Calculated properties

wurtzite-derived ZnSiN2 (100), d_slab = 7.9 Å by HSE06 → computed band gap 3.25 eV
HfZrGe2O8 (I-4), neutral O monovacancy (site 1 of 2), relative to the pure elements, supercell of 24 atoms by PBE → defect formation enthalpy ΔH_f 3.76 eV
KBa4Sb3O (I4/mcm), neutral O interstitial, 36-atom cell, from the pure elements by r²SCAN → defect formation enthalpy ΔH_f -2.34 eV
AgCrSe2 (11-20) (R3m), d_slab = 3.8 Å by PBE → largest local magnetic moment (spin contribution) 2.843 μ_B
cubic Laves phase TaCo2 by PBE → lattice parameter a 6.718 Å [experiment: a = 6.72 Å (β, C15 Cu2Mg type, high-temperature phase)]
Cu (Fm-3m) by PBE → mean atomic volume 12.1 Å³ per atom [experiment: volume 11.83 Å³/atom (diffraction)]
1T-HfSe2 by r2SCAN+rVV10 → formation energy -1.55 eV per atom
TiSnSe4 (P3m1), neutral Ti self-interstitial, relative to the pure elements, supercell of 24 atoms by r²SCAN (remark: doubtful: it includes the strain energy of another functional's geometry) → defect formation enthalpy ΔH_f -1.78 eV